DFT results

With r2SCAN+rVV10, we obtain for V(OH)₂ (space group #12) a cell volume per atom of 8.0 Å³ per atom.

With r2SCAN+rVV10, we obtain for AgB3O5 (space group C2) a cell volume per atom of 9.7 Å³ per atom.

Calculations on MgHf2O5 (space group C2/m) with DFT-HSE06 yield a cell volume per atom of 12.4 Å³ per atom.

Calculations on sphalerite zinc telluride with DFT-r2SCAN yield a cell volume per atom of 28.6 Å³ per atom. As measured, it has a volume of 28.08 Å³/atom (diffraction).

Calculations on LiPt2Al (space group I4/mmm) with DFT-r2SCAN yield a cell volume per atom of 13.3 Å³ per atom.

Calculations on SrLu2ZnO5 (space group Immm) with DFT-r2SCAN yield a cell volume per atom of 12.9 Å³ per atom.

With HSEsol, we obtain for SrCa3S4 (space group R-3m) a cell volume per atom of 23.5 Å³ per atom.

Calculations on LaZrGe (space group #139) (no spin) with DFT-r2SCAN yield a cell volume per atom of 25.5 Å³ per atom.